[r²SCAN] BaF5Ga (P2_12_12_1): formation energy = -3.5 eV per atom
[r2SCAN+rVV10] Se3Sn2 (P-3m1): formation energy = -0.4 eV per atom
[r²SCAN] phoenicochroite (CrO5Pb2): formation energy = -1.7 eV per atom; vs expt.: formation enthalpy = -1172 kJ/mol, or -1.518 eV/atom (298.15 K, acid solution calorimetry)
[r2SCAN+U] Bi2Fe2O7 (Fd-3m): formation energy = -1.3 eV per atom
[r²SCAN] Ti2C (Fd-3m): formation energy = -0.7 eV per atom
[r²SCAN] BaF6Hf (Cmme): formation energy = -4.2 eV per atom
[r²SCAN] BaNb2O4 (Pbcm): formation energy = -2.8 eV per atom
[r²SCAN] Ba4InSbO8 (Cmmm): formation energy = -2.6 eV per atom